Calculated properties

Ge2N2O (Cmc21) | MACE-MPA-0 (machine-learned potential) | volume: 14.2 Å³/atom [experiment: volume = 13.68 Å³/atom (diffraction)]
TiPtS4 (P3m1) | PBE+D3(BJ) (remark: doubtful) | C44: 12.54 GPa | Hill-averaged Poisson ratio: 0.246